Calculated properties

DFT-PBE predicts that InGa2B3N6 (space group P3m1) (at a pressure of 1.5 GPa) has an electron effective mass of 0.47 electron masses. DFT-PBEsol gives ordered NiGe0.5Si0.5 (space group Pmn21) (biaxially strained by +1% in the (001) plane) (remark: doubtful) an energy relative to the unstrained cell of 2.165 meV/atom. DFT-PBEsol predicts that ordered In0.25Al0.75As (space group Cm) (+2% uniaxial deformation along [001]) has a longest distance from In to its first shell of neighbours of 2.627 Å and a mean transverse strain of -0.517 %. DFT (LDA) predicts that a sheet of WTe2 (tungsten ditelluride) (biaxial in-plane strain ε = +1.5%) has a calculated smallest direct gap of 0.910 eV. PET-OMAD-S+D3(BJ) (machine-learned potential) predicts that ordered In0.75Ga0.25Se0.75S0.25 (space group P3m1) (remark: without LO-TO splitting) has a highest zone-center phonon of 283 cm⁻¹. DFT-PBEsol gives Be2YNbSi2 (space group P-3m1) (+1% biaxial strain in the (0001) plane) a density of states within about 0.2 eV of the Fermi level of 0.209 states/eV per atom, an energy relative to the unstrained cell of 2.518 meV/atom and a mean in-plane stress, positive in tension of 2.898 GPa. DFT (LDA) gives NiClI (space group R3m) a lowest optical phonon at the zone centre (negative if imaginary) of 115.6 cm⁻¹. HSE03 gives ordered Si0.5Ge0.5 (space group R-3m) (+1% uniaxial deformation along [11-20]) a calculated smallest direct gap of 1.184 eV. DFT-PBEsol gives Na2BaMgP2O8 (space group P-3m1) a volume of 12 Å³ per atom. Measurements on Na2BaMgP2O8 (P-3) find a volume of 12.17 Å³/atom (diffraction). GFN1-xTB (tight binding) gives Bi3Te2Se (space group P3m1) (biaxially strained by +1% in the (0001) plane) an energy relative to the unstrained cell of 0.993 meV/atom and a mean in-plane stress, positive in tension of 0.532 GPa. HSE06@PBE predicts that BaMg2P2 (space group P-3m1) (-1.2% biaxial strain in the (10-10) plane) has a calculated smallest direct gap of 2.491 eV. PW91 predicts that Sn4SiGe3 (space group Cm) (+1.5% biaxial strain in the (001) plane) has a volume of 30 Å³ per atom. DFT-PBEsol gives ordered Ta0.125Nb0.875C (space group P2/m) ((001)-plane biaxial strain: +2%, cell clamped out of plane) a mean distance to the nearest neighbour of 2.249 Å, a shortest distance from Nb to its first shell of neighbours of 2.251 Å and a longest distance from Nb to its first shell of neighbours of 2.263 Å. DFT-PBE gives PbSrTi2O6 (space group P4/mmm) a formation energy of -2.7 eV per atom. rev-vdW-DF2 gives ZnPbO2 (space group P4mm) (-1% uniaxial deformation along [100]) a volume of 16 Å³ per atom. HSE06@PBE predicts that a sheet of Sb2S3 (+2.25% biaxial strain in its plane) has an ionization energy of 5.8 eV. optB88-vdW predicts that GaAl2BN4 (space group P3m1) (at a pressure of 6 GPa) has a calculated band gap of 3.7 eV. DFT-PBEsol predicts that high-temperature trivanadium pentoxide (space group C2/c) (biaxially strained by -3% in the (001) plane) has a lattice constant a of 9.674 Å, a lattice constant b of 4.769 Å, a lattice constant c of 7.162 Å, a density of 5.014 g/cm³, a mean distance to the nearest neighbour of 1.896 Å and a shortest distance from O to its first shell of neighbours of 1.831 Å. Experiment gives unstrained V3O5 (Magnéli phase, P2/c) a density of 4.76 g/cm³. PBE+D3(BJ) predicts that ZrPtS4 (space group P2/m) has an electron effective mass of 0.46 electron masses. DFT-r2SCAN gives Co3Zn2O8 (space group P63mc) ((0001)-plane biaxial strain: +1%, cell clamped out of plane) a largest spin moment on one atom of 0.692 μB, an energy relative to the unstrained cell of 2.677 meV/atom and a mean in-plane stress, positive in tension of 4.585 GPa. PET-MAD-S 1.6 (machine-learned potential) predicts that ordered Ge2.5Si0.5N4 (space group Pm) has a formation energy of -0.4 eV per atom. DFT-PBE predicts that ordered Sc0.5In0.5N (space group P3m1) has a volume of 12 Å³ per atom. PBE+D3(BJ) gives ordered CaCl1.5Br0.5 (space group P3m1) an electron effective mass of 1.01 electron masses. PET-MAD-S 1.6 (machine-learned potential) predicts that CsTlF3 (space group Fm-3m) (biaxially strained by +1% in the (001) plane) has an energy relative to the unstrained cell of 1.004 meV/atom and a mean in-plane stress, positive in tension of 0.730 GPa.